Computed values

Q: What does r2SCAN+U+rVV10 shifted to the HSE06 gap give for Cs2CuMnI6 (cesium copper manganese iodide) (space group I4/mmm, tetragonal)?
A: The long-wavelength refractive index is 2.92, the high-frequency relative permittivity is 8.52, the index of refraction n for 589 nm light is 1.77, the long-wavelength birefringence is 0.730, the birefringence (λ = 589 nm) is 0.428 and the direct absorption edge (α = 1 μm⁻¹) is 0.88 eV.

Task: estimate the DFT-r2SCAN result for the Mg-V-Pt compound MgVPt2 (space group P4/mmm, tetragonal).
Answer: magnitude of the V spin magnetic moment with spin-orbit coupling 1.55 μB

Q: What does DFT-r2SCAN give for Ag5ClF4 (space group I4/m, tetragonal)?
A: The calculated VBM–CBM gap is 0.37 eV.

Q: What does DFT-r2SCAN give for CrOSe (space group C2/m, monoclinic)?
A: The max. atomic-sphere spin moment m_s is 2.46 μB.

Q: What does r2SCAN + spin-orbit coupling give for CsAuPo (space group Pmma, orthorhombic)?
A: The spin-splitting energy ΔE (VB) is 0.00 meV, the valence-band spin-splitting constant is 0.00 eV Å, the conduction-band spin splitting Δ_c is 0.00 meV and the k-linear conduction-band spin-splitting coefficient is 0.00 eV Å.

Task: estimate the r2SCAN+U result for Y4MgMn3O12 (yttrium magnesium manganese oxide) (space group P-1, triclinic).
Answer: bulk elastic modulus 178 GPa

Q: What does DFT-r2SCAN give for PdTa3S6 (space group P63/mcm)?
A: The density of states at the Fermi level is 0.60 per eV per atom.

Q: What does r2SCAN+U give for V2O3F (space group Cmcm)?
A: The density of states effective mass for electrons is 1.6 m0, the effective density of states in the conduction band at 300 K is 5.3e+19 per cm³, the energy distance to the next-lowest conduction band with the same spin orientation is 0.11 eV, the separation between the spin-up and spin-down conduction band minima is 1.22 eV, the effective mass of a hole (m*_h) is 2.5 m0 and the hole DOS effective mass is 1.7 m0.

As measured, TbScO3 (Pnma) has a band gap of 5.61 eV (film, ellipsometry).
Q: What does DFT-HSE06 give for orthorhombic perovskite terbium scandate (remark: 4f levels left out)?
A: The calculated VBM–CBM gap is 6.34 eV.

Experiment gives AgGa (Pm-3m) a volume of 15.94 Å³/atom (diffraction).
Task: estimate the DFT-r2SCAN result for the Ag-Ga compound AgGa (space group Pnma, orthorhombic).
Answer: mean atomic volume 17.4 Å3/atom

Task: estimate the r2SCAN+rVV10 result for ZnHCl (space group P21/c).
Answer: conduction-band effective mass at 3° from the c axis 0.38 m0, electron effective mass along the b axis 0.43 m0 and CB effective mass m_e* at 3° from the a* direction 0.56 m0

Task: estimate the DFT-r2SCAN result for the Hf-Ta-In compound Hf4TaIn3 (space group I4/mmm, tetragonal).
Answer: shear modulus 53.7 GPa, modulus of elasticity 139 GPa, negative ratio of transverse to axial strain 0.30, mass per unit volume 12.2 g/cm^3, bulk modulus B 115 GPa and universal anisotropy factor A_U 1.9

Task: estimate the DFT-r2SCAN result for Sr2MnN3 (strontium manganese nitride) (space group P-1, triclinic).
Answer: minimum manganese–nitrogen bond distance d_min 1.71 Å and minimum strontium–nitrogen bond distance d_min 2.59 Å

Task: estimate the DFT-r2SCAN result for the Mg-Ir-Bi compound Mg8Ir2Bi3 (space group Cmmm, orthorhombic).
Answer: imaginary dielectric function ε_2 (interband only) at 0.5 eV 49, imaginary dielectric function ε_2 (interband only) at 0.75 eV 43, imaginary dielectric function ε_2 (interband only) at 1 eV 35, imaginary dielectric function ε_2 (interband only) at 1.25 eV 31, imaginary dielectric function ε_2 (interband only) at 1.5 eV 24 and imaginary dielectric function ε_2 (interband only) at 2 eV 19

Task: estimate the r2SCAN+rVV10 result for La2AgSe (lanthanum silver selenide) (space group Cmcm, orthorhombic).
Answer: bulk elastic modulus 63 GPa

Q: What does DFT-r2SCAN give for ZrMn6Si6 (space group P6/mmm)?
A: The plasma frequency is 1.78 eV, the v_F,rms is 2.70 ×10⁵ m/s, the product of electrical resistivity ρ and carrier mean free path λ is 44.0 ×10⁻¹⁶ Ω m², the lowest free-carrier plasma energy is 1.64 eV, the largest intraband plasma frequency is 2.02 eV and the product of resistivity and electron mean free path along the most favourable axis is 37.4 ×10⁻¹⁶ Ω m².

Q: What does DFT-r2SCAN give for the 193Ir Mössbauer spectrum of CoIr7 (space group Fm-3m)?
A: The average isomer shift relative to Ir metal is 0.22 mm/s.

Task: estimate the DFT-r2SCAN result for the Nb-Mo-Ru compound Nb4MoRu (space group P4/mmm, tetragonal).
Answer: E_form -0.20 eV atom⁻¹

Q: What does DFT-r2SCAN give for YBiSiO5 (space group Pbca, orthorhombic)?
A: The B/G is 1.90, the P-wave velocity V_P is 5.66 km/s, the shear wave velocity is 3.15 km/s, the average sound velocity is 3.51 km/s, the Debye temperature is 440 K and the κ_ph,min is 1.2 W/m-K.

Task: estimate the DFT-r2SCAN result for Ag5SbS4 (space group Cmc21, orthorhombic).
Answer: mean Bader atomic volume of silver 19.5 Å3, mean Bader atomic volume of antimony 24.4 Å3 and mean Bader atomic volume of sulfur 22.6 Å3

Task: estimate the DFT-r2SCAN result for Mg2Pt3Ge (space group P63/mmc).
Answer: V_zz at the Mg nucleus -1.21 ×10²¹ V/m², magnesium electric field gradient (EFG) asymmetry parameter 0.00, abs(C_Q) for Mg 5.82 MHz, highest Mg NQR frequency 1.75 MHz, V_zz at the Ge nucleus -8.40 ×10²¹ V/m² and germanium electric field gradient (EFG) asymmetry parameter 0.00

Q: What does DFT-HSE06 give for LiPb2OsO6 (lithium lead osmium oxide) (space group P21/c, monoclinic)?
A: The calculated VBM–CBM gap is 0.00 eV.

Task: estimate the r2SCAN+U result for SrCo(SO4)2 (space group R-3, rhombohedral).
Answer: hole effective mass m_h* in the (001) plane 4.4 m0

Q: What does DFT-r2SCAN give for HfRhZn11 (space group C2/m)?
A: The V_zz at the Hf nucleus is -8.58 ×10²¹ V/m², the hafnium electric field gradient (EFG) asymmetry parameter is 0.45, the abs(C_Q) for Hf is 699 MHz, the highest Hf NQR frequency is 147 MHz, the V_zz at the Rh nucleus is 2.03 ×10²¹ V/m² and the rhodium electric field gradient (EFG) asymmetry parameter is 0.70.